Calculated properties

| compound | space group | system | method | remark | result | experiment |
|---|---|---|---|---|---|---|
| tetragonal perovskite PbTiO₃ | - | Bi on the Ti site (Bi_{Ti}), substituted fraction x = 1/6 | PET-OMat-S+D3(BJ) (machine-learned potential) | - | substitution energy 7.0 eV | - |
| ordered Zr₀.₅Ti₀.₅N | P4/mmm, tetragonal | neutral Zr vacancy (V_{Zr}), 32-atom simulation cell | DFT-PBE | - | density of states within about 0.4 eV of the Fermi energy 0.404 states/eV per atom | - |
| HfTi2SnO8 | Imm2 | - | DFT-PBE | - | volume per atom 12 Å^3/atom | - |
| Ta(110) | Im3̄m, cubic | 7.0 Å thin film | r²SCAN+rVV10 | - | electron work function 4.9 eV | work function = 4.8 eV (single crystal, (110) face, linear temperature fit extrapolated to 0 K, thermionic emission) |
| PdCoO₂ delafossite(112̄0) | - | 8.4 Å thin film | DFT-PBE | - | electron work function 4.4 eV | PdCoO2 (R-3m): work function = 7.8 eV (single crystal, (0001) face, scanning tunnelling microscopy) |
| LiNbF₆ | R3̄, rhombohedral | neutral Cu at an interstitial site (Cuᵢ), -2% biaxial strain in the (0001) plane (cubic {111}), 32-atom supercell | DFT-PBEsol | - | net μ_spin per cell 1 Bohr magnetons; highest spin moment of any atom 0.214 Bohr magnetons | - |
| ScLaBiFeO₆ | R3, rhombohedral | - | DFT-PBEsol | not the ground state | volume per atom 13 Å^3/atom | - |
| HfZrTiN3 | P3m1 | Sc substituting for Zr, 11.1% Sc | DFT (r2SCAN) | - | lattice parameter along the a axis 3.157 angstrom; cell parameter along the c axis 7.684 angstrom; average nearest-neighbor distance at the 6-coordinate dopant site 2.252 angstrom; relative variation of the volume per atom -0.294 % | - |
| hcp Ru(101̄0) | - | 7.0 Å thin film | DFT-PBEsol | - | surface energy 3.4 J/m² | - |
| Mg₅In | P6̄2m, hexagonal | - | DFT-PBEsol | - | volume per atom 22 Å^3/atom | - |
| Zr2V3Zn | R-3m | - | DFT-PBE | - | calculated E_gap 0.0 eV | - |
| SrSnPb₂ | P4/mmm, tetragonal | - | MACE-MPA-0 (machine-learned potential) | - | formation energy per atom -0.4 eV atom⁻¹ | - |
| CsCl-type KCl(110) | - | 10.6 Å thin film | DFT-PBEsol | - | EA 1.2 eV | KCl (Fm-3m): electron affinity = 0.6 eV (published photoelectric threshold minus luminescence-excitation gap) |
| ordered Sc₀.₇₅Al₀.₁₂₅In₀.₁₂₅N | P2, monoclinic | - | DFT (r2SCAN) | - | calculated E_gap 1.1 eV | - |
| Suzuki-type Li6MgCl8 | Fm-3m | neutral Cl vacancy (5-fold site), 30-atom cell, from the pure elements | MACE-MPA-0 (machine-learned potential) | - | formation energy E_f 3.3 eV | - |
| ordered Nb₀.₇₅Ta₀.₂₅Al₂ | Cm, monoclinic | - | DFT (r2SCAN) | doubtful: it includes the strain energy of another functional's geometry | formation energy per atom -0.4 eV atom⁻¹ | - |